| crystal | space group | case | method | calculated VBM–CBM gap [eV] | experimental value |
|---|---|---|---|---|---|
| Sc5CuSe6S2 | R3m | -1% biaxial strain in the (0001) plane | GLLB-SC | 2.09 | - |
| Li3BiO4 | I4/mmm | - | GW (G₀W₀@r2SCAN) | 2.58 | - |
| hexagonal Nb3MoN4 | P-6m2, no. 187 | +0.5% biaxial strain in the (0001) plane | DFT-LDA | 0.00 | - |
| rhombohedral ZrTa3O6 | R-3, no. 148 | - | DFT (PBEsol) | 0.99 | - |
| orthorhombic TlF | Pbcm, no. 57 | - | HSE06 hybrid DFT | 3.60 | - |
| orthorhombic LaCrC2 | Amm2, no. 38 | - | HSE06 hybrid DFT | 0.00 | - |
| rhombohedral RbBr | R3m, no. 160 | - | DFT-LDA | 4.17 | RbBr (Fm-3m): band gap = 7.2 eV |
| monoclinic CoPtNi6Si8 | Pm, no. 6 | - | AM05 | 0.00 | - |